Relaxed structures from a DFT study of GaAs (F-43m) with Sn on 3.12% of the As sites (6.9×10²⁰ cm⁻³); periodic array of neutral dopants, at the undoped r2SCAN lattice

They can include metastable forms, forms that only their symmetry keeps from distorting, and reference structures, such as a clean host or a free molecule. Many lattices were held, and may come from another functional.

A doped cell (31 As, 32 Ga and 1 Sn atoms), relaxed in r2SCAN on the undoped crystal's lattice:
64
Lattice="11.336 0 0 0 11.336 0 0 0 11.336" pbc="T T T"
Ga 11.334 0.002 0.005
Ga 8.504 2.832 0.005
Ga 5.669 5.666 0.001
Ga 2.832 8.503 0.001
As 1.443 1.425 1.391
As 7.059 1.409 1.391
As 4.252 4.251 1.417
As 9.927 4.277 1.391
As 1.417 7.086 1.417
As 7.085 7.084 1.417
As 4.25 9.919 1.417
As 9.911 9.893 1.391
Ga 2.829 0.002 2.836
Ga 5.672 2.832 2.836
Ga 0.056 2.89 2.778
Ga 2.849 5.683 2.831
Ga 8.504 5.663 2.836
Ga 5.653 8.487 2.831
Ga 11.334 8.506 2.836
Ga 8.446 11.28 2.778
As 1.443 4.277 4.243
As 7.059 9.893 4.243
As 4.251 1.417 4.251
Sn 9.919 1.417 4.251
As 7.059 4.277 4.259
As 4.251 7.085 4.251
As 9.919 7.085 4.251
As 1.443 9.893 4.259
Ga 5.672 0.002 5.666
Ga 2.829 2.832 5.666
Ga 8.446 2.89 5.724
Ga 5.653 5.683 5.671
Ga 11.334 5.663 5.666
Ga 2.849 8.487 5.671
Ga 8.504 8.506 5.666
Ga 0.056 11.28 5.724
As 1.443 1.409 7.111
As 7.059 1.425 7.111
As 4.25 4.251 7.085
As 9.911 4.277 7.111
As 1.417 7.084 7.085
As 7.085 7.086 7.085
As 4.252 9.919 7.085
As 9.927 9.893 7.111
Ga 8.504 0.002 8.497
Ga 5.653 2.837 8.517
Ga 11.334 2.832 8.497
Ga 2.832 5.666 8.5
Ga 8.499 5.683 8.517
Ga 0.003 8.487 8.517
Ga 5.669 8.503 8.5
Ga 2.849 11.333 8.517
As 4.251 1.417 9.919
As 9.919 1.417 9.919
As 1.417 4.251 9.918
As 7.085 4.251 9.92
As 4.251 7.085 9.919
As 9.919 7.085 9.919
As 1.417 9.919 9.92
As 7.085 9.919 9.918
Ga 2.849 2.837 11.321
Ga 0.003 5.683 11.321
Ga 8.499 8.487 11.321
Ga 5.653 11.333 11.321
